Calculated properties

EAM (force field) run on Cu₃Pd₂Co₂ [Imm2, #44] finished: volume = 13 Å³ per atom
DFT-PBEsol run on HfCa₆S₈ [Fm3̄m, #225], -3% uniaxial strain along [111] finished: volume = 23 Å³ per atom
DFT-PBEsol run on r-Al₂Ti finished: volume = 16 Å³ per atom [measured: Al2Ti (Cmmm): volume = 16.09 Å³/atom (diffraction)]
PET-OMat-S (machine-learned potential) run on Sn₂NiCuAg₄ [Pm, #6], +1% uniaxial strain along [100] finished: volume = 18 Å³ per atom
PET-OMat-S (machine-learned potential) run on Ga₂AgMgBa [F222, #22] finished: volume = 25 Å³ per atom
HSE06+D3(BJ) run on Sn₃CuAg₈ [P3m1, #156], at 1 GPa finished: volume = 18 Å³ per atom
DFT-HSE06 run on Hg₃CdS₄ [Pc, #7] finished: volume = 26 Å³ per atom
r2SCAN+D3(BJ) run on rhombohedral Bi₂Te₃, +0.8% uniaxial strain along [0001] finished: volume = 35 Å³ per atom [measured: unstrained Bi2Te3 (R-3m): volume = 33.87 Å³/atom (diffraction)]
MACE-MPA-0 (machine-learned potential) run on AlAgTe₂ [Pna2₁, #33] finished: volume = 32 Å³ per atom [measured: AlAgTe2 (I-42d): volume = 29.31 Å³/atom (diffraction)]
DFT-r2SCAN run on Hf₅C₄O [R3̄m, #166] finished: volume = 12 Å³ per atom
PET-OMat-S (machine-learned potential) run on MnBaAs [P4/nmm, #129], at 4.5 GPa finished: volume = 22 Å³ per atom
DFT-r2SCAN run on La₂MgSiO₆ [R3̄, #148], -3.6% biaxial strain in the (0001) plane finished: volume = 10 Å³ per atom
PET-OMat-S (machine-learned potential) run on Ru2Nb2C3 [C2/m], -1% biaxial strain in the (010) plane finished: volume = 12 Å³ per atom
DFT-HSE06 run on ZrCu4Cd [F-43m] finished: volume = 15 Å³ per atom
DFT-PBEsol run on MoMg₃O₆ [C2/m, #12] finished: volume = 11 Å³ per atom
DFT-PBEsol run on Sn₂NiPd [P4mm, #99] finished: volume = 18 Å³ per atom
DFT-r2SCAN run on Ba4Hf3Se10 [I4/mmm] finished: volume = 30 Å³ per atom
DFT-PBEsol run on TiHf₃C₂S₂ [P6̄m2, #187] finished: volume = 14 Å³ per atom
OFR2 run on PdSi2 [Pnnm] finished: volume = 16 Å³ per atom
DFT-HSE06 run on gurimite (V₂Ba₃O₈), +1% biaxial strain in the (0001) plane finished: volume = 16 Å³ per atom [measured: unstrained V2Ba3O8 (R-3m): volume = 15.79 Å³/atom (diffraction)]
revTPSS run on rock-salt YN [Fm-3m], -1.5% biaxial strain in the (111) plane finished: volume = 14 Å³ per atom [measured: unstrained YN (Fm-3m): volume = 14.65 Å³/atom (diffraction)]
DFT-r2SCAN run on Mo₂V₄MnTi [Pmmn, #59], -0.8% biaxial strain in the (001) plane finished: volume = 14 Å³ per atom
DFT-PBEsol run on Al₃Ga₅Sb₆As₂ [Cm, #8] finished: volume = 27 Å³ per atom
SOGGA run on Co₅Rh₄ [I4/mmm, #139] finished: volume = 12 Å³ per atom